Computed values

- Sc2InGaAl2N6 (C2, no. 5), at 4 GPa: PBEsol a 5.315 Å, cell parameter along the b axis 9.113 Å, cell parameter along the c axis 5.311 Å, mass per unit volume 5.668 g/cm³, average distance from each atom to its closest neighbor 2.079 Å, distance from gallium to the closest atom in its first coordination shell 2.071 Å
- TiV2RuO6 (R3, no. 146), -0.5% biaxial strain in the (0001) plane: PBEsol a 4.857 Å, cell parameter along the c axis 14.50 Å, mass per unit volume 5.830 g/cm³, average distance from each atom to its closest neighbor 1.952 Å, distance from titanium to the closest atom in its first coordination shell 1.927 Å, d_max from Ti to its first coordination shell 2.058 Å
- Gd2GeSi3 (Pnma): PBE+U mean atomic volume 20.8 Å³ per atom
- NiAl4 (C2/m, no. 12), at 5 GPa: PET-OMat-S (machine-learned potential) mean atomic volume 14.1 Å³ per atom
- TiPtS4 (P2/m, no. 10), on the lattice of ZrPtS4: r2SCAN (remark: doubtful) m_e* 1.34 m0
- HfTiW2Mo2 (Imm2, no. 44), -1% biaxial strain in the (001) plane: WC DOS within ~0.2 eV of E_F 0.491 states/eV per atom, E_strained − E_unstrained 3.219 meV per atom, avg. in-plane stress (+ = tension) -2.985 GPa
- Al4PSb3 (Pmm2), +2% biaxial strain in the (001) plane: PBEsol a 4.319 Å, cell parameter along the b axis 8.661 Å, cell parameter along the c axis 5.841 Å, mass per unit volume 3.832 g/cm³, average distance from each atom to its closest neighbor 2.543 Å, distance from antimony to the closest atom in its first coordination shell 2.657 Å
- ordered AlSe0.75S0.25 (P3m1, no. 156): r²SCAN+D4 formation enthalpy -0.87 eV/atom
- In2SeS (P-3m1): PBE+D3(BJ) lowest zone-centre optic mode frequency (negative when imaginary) 20.66 cm⁻¹
- WZ GaAs: PBE0@PBE calculated direct gap E_g,dir 1.918 eV; vs observed: GaAs (F-43m): band gap = 1.43 eV (bulk)
- RuMo2Si6 (P-3m1), on the lattice of RuCo2Si6: LDA DOS within ~0.2 eV of E_F 0.631 states/eV per atom
- ScGaO3 (R3c, no. 161): revPBE mean atomic volume 11.2 Å³ per atom
- Fe5CdO8 (F-43m, no. 216): SevenNet-l3i5 (machine-learned potential) B_0 147 GPa
- ScBiO2Te (I4mm, no. 107), -3% biaxial strain in the (110) plane: PBE lowest zone-centre optic mode frequency (negative when imaginary) 41.70 cm⁻¹
- ordered TaAs0.5P0.5 (Imm2, no. 44), -0.75% biaxial strain in the (001) plane: PBE DOS within ~0.2 eV of E_F 0.136 states/eV per atom, E_strained − E_unstrained 2.123 meV per atom, avg. in-plane stress (+ = tension) -2.698 GPa
- δ-MoN (P63mc), -1% uniaxial strain along [0001]: r²SCAN+D3(BJ)-ATM (remark: doubtful: the average over energy may be far from the value at the Fermi level itself, and can even change the other way) DOS within ~0.4 eV of E_F 0.356 states/eV per atom
- CuSn2 (Amm2), at 1.5 GPa: PBE DOS within ~0.2 eV of E_F 0.424 states/eV per atom
- SrZrAs2 (R-3m, no. 166): PBE formation enthalpy -1.17 eV/atom
- Fe (Im-3m, no. 229), started as Fmmm: MACE-MPA-0 (machine-learned potential) mean atomic volume 11.9 Å³ per atom; vs observed: volume = 11.73 Å³/atom (diffraction)
- olivine-type CaCoGeO4: r2SCAN maximum spin magnetic moment on a single atom 2.700 Bohr magnetons
- Bi3SbSe3Te3 (Cm, no. 8), +2% biaxial strain in the (001) plane: PBEsol E_strained − E_unstrained 3.719 meV per atom, avg. in-plane stress (+ = tension) 0.993 GPa
- ScNbPS2 (R3m), -1% biaxial strain in the (0001) plane: optB88-vdW DOS within ~0.2 eV of E_F 0.462 states/eV per atom, E_strained − E_unstrained 2.031 meV per atom, avg. in-plane stress (+ = tension) -1.781 GPa
- Sc2InN3 (Immm): PBEsol mean atomic volume 11.6 Å³ per atom
- ordered Ta0.5Nb0.5C (Imm2, no. 44): PBE formation enthalpy -0.22 eV/atom